Simulation summary

Crystal, Symmetry, System, Theory, Remark, Result, measured
gas-phase reaction La(iPr-fmd)3 + NH3 → La(NH2)(iPr-fmd)2 + HiPr-fmd, -, "iPr-fmd: N,N'-diisopropylformamidinato", transition-state theory on PBE0-D3(BJ), not checked against measurements; the saddle lies below the separated products; the barrier from the reactants' complex may be much higher, log10 of the effective first-order rate constant in s⁻¹ for 100 Pa of coreactant at 200 °C -1.4; log10 of the effective first-order rate constant in s⁻¹ for 100 Pa of coreactant at 300 °C 0.8; log10 of the effective first-order rate constant in s⁻¹ for 100 Pa of coreactant at 400 °C 2.3, -
gas-phase fragmentation of IrO⁺ to O⁺ and neutral Ir, -, -, ωB97M-V//ωB97X-D3(BJ), "not checked against measurements; includes a large, rough spin-orbit shift", ΔE of dissociation at 0 K 8.96 eV, -
Mg-doped monoclinic HfO2 (P21/c) with Mg on 3.12% of cation sites and charge-compensating vacancies on 1.56% of O sites, -, "ε_xx = ε_yy = -1% referred to the polar phase's (001) plane, this phase's own lowest-energy orientation, one SQS realization, Hf31MgO63", DFT-PBEsol, not checked against measurements, short lattice constant of the pseudocubic cell 4.965 Å; middle pseudocubic lattice parameter 5.168 Å; maximum pseudocubic lattice parameter 5.302 Å, -
Ti2Rh, I4/mmm, structure optimized with r2SCAN, PBEsol + Boltzmann transport with a constant mean free path, the same calculation in r2SCAN missed its lab check, single-band carrier concentration at 295 K from the absolute value of the mean R_H 8.23 ×10²² cm⁻³; Hall mobility at 295 K normalized to a 1 nm mean free path 0.518 cm2/V·s, -
GaAs (F-43m) with Sn replacing 3.7% of the Ga atoms (8.1×10²⁰ cm⁻³), -, "without spin-orbit coupling, periodic arrangement of neutral dopant atoms, undoped bulk r2SCAN cell dimensions", HSE06 on r²SCAN geometries, this method missed its lab check; the sampled k-points may miss some valleys, "E_F − E_V 2.013 eV; increase in the optical gap ΔE_g,opt 0.742 eV; electron optical mass 0.206 m_0; unscreened Drude plasma energy 2.34 eV", -
aqueous cleavage of the Si-N bond of Si(NH2)2(OH)-NHSiH3 (a cluster model of silicon nitride) by HO2⁻ (keeping its O-O bond), -, "associative attack at 1 molar etchant, with 3 more water molecules included explicitly", r²SCAN-D4/SMD//B3LYP-D4, this method missed its lab check, "relative Gibbs energy of the pre-reactive complex (25 °C, separated reactants as zero) -7.4 kJ mol⁻¹; Gibbs free energy of the first transition state (Si-O bond formation) relative to the separated reactants at 25 °C 35.5 kJ mol⁻¹; free energy of intermediate 1 (adduct) at 25 °C with respect to the separated reactants -9.6 kJ mol⁻¹; Gibbs free energy change from the separated reactants to the second intermediate, an adduct, at 25 °C 19.1 kJ mol⁻¹; free energy of the third transition state (Si-N bond breaking) with respect to the isolated reactants at 25 °C 33.0 kJ mol⁻¹; Gibbs free energy change from the separated reactants to the product complex at 25 °C -18.5 kJ mol⁻¹", -
LiAg2Al, Fm-3m, structure optimized with r2SCAN, DFT-HSE06, -, ⟨v_F⟩ 14.3 ×10⁵ m/s, -
SiMe3(NEt2) adsorbed on bare monoclinic WO3(001), -, "coverage 0.92 per nm², reacted: its Si on 1 O, rearranged, and in the adsorbate 1 Si-C bond opened and 1 C-N bond formed", rev-vdW-DF2//r²SCAN+rVV10, "not checked against measurements; electrons probably enter the slab's conduction band, so it's sensitive to the cell and method; other products may be lower", reactive adsorption energy E_ads vs. gas-phase adsorbate (more negative = stronger binding) -2.26 eV, -
interstitially incorporated Rh in amorphous WSi2, -, "seeded in the largest open-volume sites and relaxed, site-averaged", PBEsol on r²SCAN geometries, the same calculation in r2SCAN missed its lab check; a learned potential made the glass; a lower path may be missing; other atoms move most in some hops; single hops understate the barrier to diffusion, "lowest single-hop migration barrier 1.34 eV; dissolution energy at the saddle point of the lowest-barrier hop, relative to bulk Rh -0.67 eV", -
SiMe3(NHSiMe3) adsorbed on bare Co(0001), -, 0.68 intact molecules per nm², r²SCAN+rVV10, "at best metastable, as a reacted form is lower in r2SCAN+rVV10", "deformation energy of the surface 0.02 eV; E(adsorbate in adsorbed geometry) − E(relaxed free adsorbate) 0.07 eV; adsorbate-surface interaction energy relative to the deformed fragments -0.89 eV; E_ads,nl (nonlocal dispersion part of the adsorption energy) -0.63 eV", -
Ta(CH3)2(NH2)Cl2* → Ta(CH3)(NH2)Cl2* + CH3* on the N-terminated ε-TaN(10-11) surface, -, -, rev-vdW-DF2, -, "Ta-C bond length in the transition state (breaking bond) 3.01 Å; imaginary frequency of the transition state (magnitude, rigid slab) 74 1/cm; Bader charge on the adsorbate in the transition state (net) -0.69 e; zero-point energy correction to the forward activation energy -0.05 eV", -
B2 ScZn, Pm-3m, -, rev-vdW-DF2, -, mean atomic volume 18.4 Å³ per atom, volume = 18.80 Å³/atom (diffraction)